Computed values

compound, space group, system, method, remark, result, experiment
orthorhombic IrPd2(010) surface, #65, 11.6 Å slab, DFT-PBE, -, work function φ 5.30 eV, -
Be6Te5Se, Cm, -, HSE06@PBE, -, calculated energy gap 2.53 eV, -
monoclinic ordered PbSe0.5Te0.5, #8, -, DFT-PBEsol, -, formation energy -0.45 eV per atom, -
MoReS4, -, nanosheet, DFT-r2SCAN, -, work function φ 4.62 eV, -
R8 Si, -, "substitutional arsenic (As_{Si}) (site 1 of 2), 1-in-32 replacement", DFT-r2SCAN, -, lattice parameter along the a axis 9.428 angstrom; cell parameter along the c axis 5.678 angstrom; average nearest-neighbor distance at the 4-coordinate dopant site 2.450 angstrom; change in average atomic volume 0.561 %, -
Rb2S3, Cmc21, "(100) surface, 7.6 Å film", DFT-PBE, -, surface energy σ 0.18 J m⁻², -
orthorhombic SrCa2F6, #71, -, DFT-PBE, -, formation energy -3.92 eV per atom, -
monoclinic ordered Zr0.5Ti0.5O2, #12, -, GW (G0W0@PBE), -, calculated energy gap 4.36 eV, "Zr0.5Ti0.5O2 (alloy, Pbcn): band gap 3.65 eV (diffuse reflectance at room temperature)"
BaCaGa4P4, P-3m1, "(11-20) surface, 7.9 Å film", optB88-vdW, doubtful: it includes the strain energy of another functional's geometry, surface energy σ 0.90 J m⁻², -
orthorhombic ordered Zr0.25Ti1.75N, #38, "neutral titanium vacancy (V_{Ti}) (site 3 of 4), 24-atom supercell, elemental reference states", PBEsol+SOC, doubtful: it includes the strain energy of another functional's geometry, defect formation energy 4.15 eV, -
tetragonal SrPdZnSi2(100) surface, #119, 8.5 Å slab, DFT-PBE, -, average nearest-neighbour interatomic distance 2.595 angstrom; film thickness measured between the outermost atomic centers 6.643 angstrom; smallest interatomic separation 2.406 angstrom, -
orthorhombic ordered Ge0.5Si0.5O2(010) surface, #65, 15.3 Å slab, HSE06@PBE, -, calculated energy gap 4.01 eV, -
tetragonal ordered Ta0.5Nb0.5Co3, #123, "copper incorporated on the cobalt sublattice (Cu_{Co}) (next to 8 Co and 4 Ta), dopant: Cu, 16.7%", revPBE, -, total magnetic moment per cell 0.000 μB; highest spin magnetic moment among all atomic sites 0.000 μB, -
cubic IrSn2(111) surface, #225, 7.3 Å slab, DFT-PBEsol, -, average nearest-neighbour interatomic distance 2.720 angstrom; film thickness measured between the outermost atomic centers 5.417 angstrom; smallest interatomic separation 2.704 angstrom, -
rhombohedral LiFe6Si2Ge2, #160, -, DFT (LDA), doubtful: it includes the strain energy of another functional's geometry, formation energy -0.32 eV per atom, -
orthorhombic Ga2Al3P2As3(100) surface, #44, 8.0 Å slab, PBEsol+D3(BJ), -, valence band maximum below the vacuum level 5.39 eV, -
wurtzite AlN, P63mc, "(11-20) surface, 9.3 Å film", HSE06@PBE, -, valence band maximum below the vacuum level 6.78 eV, "AlN (P63mc): ionisation energy 9.5 eV (air-exposed epitaxial film, unchanged after sputter and anneal, synchrotron ARUPS)"
hexagonal CsZnBr3, #194, -, RPBE, -, incompressibility 15 GPa, -
orthorhombic HfNCl, #59, "nanosheet, layer number N = 1", optB88-vdW, -, electron affinity χ 4.34 eV, -
cubic ordered CdTe0.75Se0.25, #215, -, PBE+D3(BJ), -, Voigt–Reuss–Hill shear modulus 12.08 GPa; modulus of elasticity (Hill average) 33.05 GPa; formation energy referenced to the F-43m phases of CdTe and CdSe 9.379 meV per atom; νH 0.368; longitudinal wave velocity of the polycrystalline aggregate 3.199 km s⁻¹; polycrystalline transverse sound velocity 1.464 km s⁻¹, -
rokühnite (H4FeO2Cl2), -, "(110) slab, 5.8 Å slab", DFT-r2SCAN, -, surface energy σ 0.07 J m⁻², -
tetragonal ordered Ga0.2Al0.8P(100) surface, #82, 4.3 Å slab, DFT-PBEsol, -, "calculated direct gap Eg,dir 0.696 eV", -
monoclinic HfSSe, #11, "nanosheet, layer number N = 1", PET-OMat-S (machine-learned potential), doubtful: it includes the strain energy of another functional's geometry, formation energy -1.47 eV per atom, -
trigonal Sc5AlN6, #157, -, DFT-PBEsol, -, orientationally averaged effective hole mass (harmonic average) 0.359 m₀, -
monoclinic In3GaGeTe5, #5, -, rev-vdW-DF2, -, density of states within about 0.4 eV of the Fermi energy 0.401 states/eV per atom, -
trigonal HfZrSe3Te, #156, "neutral selenium vacancy (V_{Se}) (site 3 of 3), 24-atom host supercell", r2SCAN+D3(BJ), -, density of states within about 0.4 eV of the Fermi energy 0.379 states/eV per atom, -
orthorhombic K2SbNbO6, #25, "neutral antimony vacancy (V_{Sb}), 40-atom host supercell", DFT-PBEsol, -, total magnetic moment per cell 5 μB; highest spin magnetic moment among all atomic sites 0.512 μB, -
trigonal TaSi3C4, #156, -, PET-OMat-S (machine-learned potential), -, formation energy -0.07 eV per atom, -
příbramite (CuSbSe2), #62, "(010) slab, 10.1 Å slab", DFT-HSE06, -, "calculated direct gap Eg,dir 1.602 eV", -
triclinic SnGeSi2O8, #1, -, PW91, -, me* 0.67 m₀, -
TaB, -, "thin (001)-oriented layer, thickness ≈ 8 Å", DFT-PBEsol, -, density of states within about 0.2 eV of the Fermi energy 0.254 states/eV per atom, -
tetragonal SrCuMnAs2, #119, -, SevenNet-l3i5 (machine-learned potential), doubtful: it relaxed to a cell whose proportions differ from the given one's by over 8%, formation energy -0.58 eV per atom, -